Simulation summary

| compound | space group | system | functional | remark | result | experimental value |
|---|---|---|---|---|---|---|
| elpasolite (NaK2AlF6) | - | - | DFT (PBEsol) | - | formation energy -3.20 eV/atom | - |
| Y2SiGe3 | C222_1, #20 | - | PET-OMAD-S (machine-learned potential) | - | shear modulus (Hill average) 23.64 GPa; Young's modulus (Hill average) 64.41 GPa; highest zone-centre vibration of the computed cell 345.2 cm⁻¹; energy of mixing from YSi2 and YGe2 in the I41/amd structure 8.252 meV/atom; Poisson's ratio (Hill average) 0.362; longitudinal speed of sound in a polycrystal 4.378 km/s | - |
| GaIn3As4 | P-3m1, #164 | +4.5% shear deformation between [1-100] and [0001] | hybrid DFT (HSE06) | - | energy relative to the unstrained cell 2.650 meV/atom; shear stress 0.814 GPa | - |
| ScAgZnAl | F-43m, #216 | - | r2SCAN+rVV10 | doubtful: it includes the strain energy of another functional's geometry | formation energy -0.35 eV/atom | - |
| SrCaS2O8 | P-3m1, #164 | - | MACE-MPA-0 (machine-learned potential) | - | formation energy -2.35 eV/atom | - |
| MoGaAs | P4/nmm, #129 | - | PET-OMat-S (machine-learned potential) | - | shear modulus (Hill average) 79.60 GPa; Young's modulus (Hill average) 201.5 GPa; elastic constant C11 223.0 GPa; elastic constant C12 133.3 GPa; elastic constant C13 73.32 GPa; elastic constant C33 283.3 GPa | - |
| β-gallium sesquioxide | C2/m, #12 | biaxial ε_∥ = +2%, (001) plane | DFT (PBEsol) | - | static dielectric constant 12.2 | unstrained Ga2O3 (C2/m): static permittivity 10 (approximate) |
| Pt3S2 | R32, #155 | - | DFT (r2SCAN) | - | density 12.62 g/cm³; mean distance to the nearest neighbour 2.397 Å; lattice constant a 6.144 Å; lattice constant c 7.840 Å; mean distance from the Pt site to its 8 nearest neighbours 2.605 Å | - |
| MnPtNi4 | Cmmm, #65 | - | SevenNet-l3i5 (machine-learned potential) | without LO-TO splitting | highest zone-center phonon frequency 243 cm-1 | - |
| 2H-gallium monoarsenide | - | - | DFT (r2SCAN) | - | volume 22.7 Å³/atom | GaAs (F-43m): volume 22.59 Å³/atom (diffraction) |
| ScRhPt2 | P4/mmm, #123 | - | revTPSS | - | density of states within about 0.2 eV of the Fermi level 0.796 states/eV per atom; mean Fermi velocity 4.405 10⁵ m/s | - |
| PdNiSn4 | R-3m | - | DFT (LDA) | doubtful: it includes the strain energy of another functional's geometry | formation energy -0.32 eV/atom | - |